- BaSr2Mg6N6 [P-31m]: mBEEF mean electron mass 0.54 m_e
- MgCdSSe [P63mc]: HISS volume 25 Å³/atom
- RhGa3 [Pm-3m]: PET-OMat-S (machine-learned potential) lowest optical phonon at the zone centre (negative if imaginary) 28.44 cm⁻¹
- CsCdP [P-6m2]: DFT (PBEsol) shear modulus (Hill average) 19.12 GPa, Young's modulus (Hill average) 47.83 GPa, elastic constant C11 83.02 GPa, elastic constant C12 32.76 GPa, elastic constant C13 8.85 GPa
- PbIn2S2Te2 [R3m]: HSE06 hybrid DFT density of states within about 0.2 eV of the Fermi level 0.272 states/eV per atom
- NiAs-type AuSn, +2% uniaxial strain along [1-100]: DFT (PBEsol) volume 23 Å³/atom; vs measured: unstrained AuSn (P63/mmc): volume 22.35 Å³/atom (diffraction)
- InBr2 [C2/m]: DFT-LDA (remark: without LO-TO splitting) top optical phonon 243 cm-1
- Al2Se2Te [I41md]: r2SCAN meta-GGA mean electron mass 0.43 m_e
- Zn2HgAsI3 [Pm], +1.6% biaxial strain in the (010) plane: HSE06 hybrid DFT computed smallest direct gap 1.560 eV, energy relative to the unstrained cell 1.708 meV/atom, mean in-plane stress, positive in tension 0.461 GPa
- Si2SeS3 [P21]: rVV10 (remark: doubtful) mean electron mass 0.72 m_e
- W4Ag [I4/mmm]: EAM (force field) (remark: doubtful: it relaxed to a cell whose proportions differ from the given one's by over 8%) shear modulus (Hill average) 112.9 GPa, Young's modulus (Hill average) 295.6 GPa, elastic constant C11 442.4 GPa, elastic constant C12 205.4 GPa, elastic constant C13 206.6 GPa, elastic constant C33 276.6 GPa
- In2Ga2SSe3 [Cm]: r2SCAN+D3(BJ)-ATM+SOC mean electron mass 0.18 m_e
- Mo2CrMn3 [R-3m], +0.5% biaxial strain in the (0001) plane: HSE06 hybrid DFT lowest optical phonon at the zone centre (negative if imaginary) 140.3 cm⁻¹
- BiTaO4 [Pnc2]: DFT (PBEsol) static permittivity 41; vs measured: BiTaO4 (phase not stated): static permittivity 43.5 (ceramic, microwave frequency)
- RuPd2NiGe2 [P-4m2], +0.5% uniaxial strain along [001]: DFT-LDA density of states within about 0.2 eV of the Fermi level 0.781 states/eV per atom
- HfTaO4 [I41md], on the lattice of HfVO4: DFT (PBEsol) density of states within about 0.4 eV of the Fermi level 0.424 states/eV per atom
- SrHfV2O8 [C2/m], +1.5% uniaxial strain along [001]: DFT (PBEsol) volume 15 Å³/atom
- Ti2MoCN2 [I4/mmm]: DFT (PBEsol) (remark: without LO-TO splitting) top optical phonon 634 cm-1
- KNaZn2Sb2 [P-3m1]: DFT (PBEsol) hole mass (harmonic mean over directions) 0.105 m_e, shear modulus (Hill average) 19.48 GPa, Young's modulus (Hill average) 47.13 GPa, elastic constant C11 98.80 GPa, elastic constant C12 30.82 GPa
- Al4GaNPAs3 [Cm]: PET-OMat-S (machine-learned potential) volume 20 Å³/atom
- Zn5S4Te [P3m1], -1% uniaxial strain along [1-100]: MGGAC computed smallest direct gap 1.133 eV
- MoTaW4 [Cmmm]: HSE06 hybrid DFT bulk modulus 301 GPa
- Ca3Bi2 [P-3m1]: HSE06 hybrid DFT (remark: doubtful: it relaxed to a cell whose proportions differ from the given one's by over 8%) computed smallest direct gap 1.029 eV
- Ba3P6N8O6 [P-3]: DFT (PBEsol) computed band gap 4.5 eV
- rhombohedral KNbO3 [R3m], +2% biaxial strain in the (11-20) plane: DFT (PBEsol) energy relative to the unstrained cell 7.444 meV/atom, mean in-plane stress, positive in tension 4.429 GPa
- MgTl2SiTe4 [I-42m], -1.5% uniaxial strain along [100]: r2SCAN meta-GGA energy relative to the unstrained cell 0.596 meV/atom, uniaxial stress, positive in tension -0.401 GPa
- LaCoP [I41md], -1.6% biaxial strain in the (001) plane: r2SCAN meta-GGA lattice constant a 4.010 Å, lattice constant c 13.79 Å, density 6.853 g/cm³, mean distance to the nearest neighbour 2.534 Å, shortest distance from Co to its first shell of neighbours 2.302 Å, longest distance from Co to its first shell of neighbours 2.318 Å
- ZrAl [Pnma]: DFT-LDA density of states within about 0.2 eV of the Fermi level 0.484 states/eV per atom
- MgZn5S2Te4 [P3m1], at 6 GPa: HSE06 hybrid DFT volume 24 Å³/atom
- AuCuCoSn [P3m1]: HSE06 hybrid DFT elastic constant C13 71.08 GPa, elastic constant C33 160.1 GPa, elastic constant C44 34.49 GPa, Poisson's ratio (Hill average) 0.400, longitudinal speed of sound in a polycrystal 3.479 km/s, transverse speed of sound in a polycrystal 1.421 km/s
- VRh3 [Pm-3m], -1.2% uniaxial strain along [001]: PET-MAD-S 1.6 (machine-learned potential) energy relative to the unstrained cell 1.584 meV/atom, uniaxial stress, positive in tension -3.206 GPa
- Ga3Al2AsSb4 [Imm2], -0.75% uniaxial strain along [010]: DFT (PBEsol) (remark: without LO-TO splitting) top optical phonon 341 cm-1